Q: What does PBE give for CdPb3Se4 [R-3m]?
A: The effective mass of electrons is 0.13 mₑ.

Task: estimate the MACE-MPA-0 (machine-learned potential) result for NaTl-type GaLi (-2% equibiaxial strain in (001)).
Answer: E_strain 1.167 meV/atom and direction-averaged in-plane stress σ_ip (positive for tension) -0.555 GPa

In the lab, CsCl (Fm-3m) shows a volume of 43.24 Å³/atom (diffraction).
Task: estimate the PBEsol result for rock-salt CsCl [Fm-3m].
Answer: cell volume per atom 41.1 Å3/atom

Q: What does r2SCAN give for AlCo2Nb [P4/mmm]?
A: The elastic stiffness constant C13 is 152.3 GPa, the elastic stiffness constant C33 is 329.3 GPa, the elastic stiffness constant C44 is 124.1 GPa, the orientationally averaged unscreened plasma frequency is 5.457 eV, the ab-plane unscreened plasma frequency is 5.567 eV and the Drude plasma frequency for light polarized along c is 5.230 eV.

In experiments on unstrained SiC (F-43m), the volume is 10.35 Å³/atom (diffraction).
Task: estimate the revPBE+D3 result for 3C-silicon carbide (+2% equibiaxial strain in (110)).
Answer: cell volume per atom 10.9 Å3/atom

In experiments on unstrained CdTe (F-43m), the volume is 34.01 Å³/atom (diffraction).
Q: What does PBE give for zincblende cadmium telluride (+3% equibiaxial strain in (001))?
A: The cell volume per atom is 37.0 Å3/atom.

Q: What does PBE give for InAlN2 [P3m1]?
A: The effective mass of electrons is 0.14 mₑ.

In the lab, unstrained BAs (F-43m) shows a volume of 13.63 Å³/atom (diffraction).
Q: What does PET-OMat-S (machine-learned potential) give for cubic boron arsenide (-2.4% equibiaxial strain in (001))?
A: The cell volume per atom is 13.5 Å3/atom.

Q: What does LDA give for AgInLi2 [F-43m]?
A: The DOS near E_F (about ±0.2 eV) is 0.308 states/eV per atom and the mean Fermi velocity ⟨v_F⟩ is 10.57 10⁵ m/s.

Task: estimate the PBEsol result for AlCTi2 MAX phase [P63/mmc] (-0.75% equibiaxial strain in (0001)).
Answer: relative change in the (0001) interplanar spacing 0.349 %

Task: estimate the LDA result for magnesium germanium nitride [R3m].
Answer: lowest Γ-point phonon frequency excluding acoustic modes (imaginary reported as negative) 150.9 cm^-1

Experimentally, unstrained LiBO2 (P21/c) has an optical gap of 7.56 eV (vacuum-UV transmission cutoff).
Q: What does mBJ give for LiBO2 [I-42d] (-0.75% biaxial strain in the (001) plane)?
A: The computed minimum vertical band gap is 10.40 eV.

Task: estimate the r2SCAN result for AlCu2Pt [Fm-3m].
Answer: cell volume per atom 13.1 Å3/atom

Q: What does r2SCAN give for Cu2MoTi [Pmmm]?
A: The incompressibility is 174 GPa.

Q: What does PBEsol give for Al3As4In [R3m]?
A: The cell volume per atom is 24.2 Å3/atom.

Experiment gives AgSbTe2 (P4/mmm) a volume of 27.91 Å³/atom (293 K, diffraction).
Q: What does PBEsol give for rhombohedral silver antimony telluride?
A: The cell volume per atom is 27.0 Å3/atom.

In the lab, unstrained InP (F-43m) shows a volume of 25.27 Å³/atom (diffraction).
Task: estimate the PBEsol result for zincblende indium phosphide (+2% equibiaxial strain in (111)).
Answer: cell volume per atom 26.1 Å3/atom

Q: What does PET-MAD-S 1.6 (machine-learned potential) give for AlWCN [P3m1]?
A: The formation energy from the elements is -0.33 eV/atom.

Experimentally, InTe (6-coordinate, Fm-3m) at ambient pressure has a bulk modulus of 69.7 GPa.
Q: What does PBEsol give for InTe [Fm-3m] (at 6 GPa)?
A: The incompressibility is 77 GPa.

Task: estimate the PBEsol result for LiCu2 [P6/mmm].
Answer: directionally averaged resistivity–mean free path product 8.223 10⁻¹⁶ Ω m², ρ_0λ within the basal plane 9.027 10⁻¹⁶ Ω m², ρλ along the c-axis 6.981 10⁻¹⁶ Ω m² and polycrystalline Poisson's ratio ν (Hill average) 0.381

Experiment gives KI (Fm-3m) a shear modulus of 6.21 GPa, a Young's modulus of 15.34 GPa (NaCl structure, polycrystal, 298 K, Voigt-Reuss-Hill average of single-crystal constants, from single-crystal elastic constants), a C12 of 4.5 GPa (ultrasonic pulse technique), a C44 of 3.68 GPa (NaCl structure, single crystal, 4.2 K, adiabatic) and a Poisson's ratio of 0.289 (rock salt, single crystal, 295 K, Hill average of single-crystal constants, ultrasonic pulse).
Q: What does PBEsol give for rocksalt potassium iodide?
A: The Voigt–Reuss–Hill shear modulus is 6.27 GPa, the Hill-averaged Young's modulus is 16.15 GPa, the elastic stiffness constant C12 is 3.49 GPa, the elastic stiffness constant C44 is 3.44 GPa, the maximum zone-centre vibrational frequency of the computational cell is 109.9 cm^-1 and the polycrystalline Poisson's ratio ν (Hill average) is 0.288.

Experimentally, Sn (Fd-3m) has a volume of 34.19 Å³/atom (diffraction).
Q: What does PBEsol give for alpha-Sn [Fd-3m]?
A: The cell volume per atom is 35.0 Å3/atom.

Task: estimate the PBEsol result for Ni3Ta [I4/mmm] (at the lattice parameters of TaGa3).
Answer: directionally averaged resistivity–mean free path product 15.01 10⁻¹⁶ Ω m², ρ_0λ within the basal plane 12.16 10⁻¹⁶ Ω m² and ρλ along the c-axis 28.27 10⁻¹⁶ Ω m²

Q: What does r2SCAN give for Ni2Ta [I4/mmm]?
A: The DOS near E_F (about ±0.2 eV) is 0.392 states/eV per atom, the mean Fermi velocity ⟨v_F⟩ is 4.523 10⁵ m/s, the orientationally averaged unscreened plasma frequency is 4.301 eV, the ab-plane unscreened plasma frequency is 4.493 eV, the Drude plasma frequency for light polarized along c is 3.886 eV and the directionally averaged resistivity–mean free path product is 13.32 10⁻¹⁶ Ω m².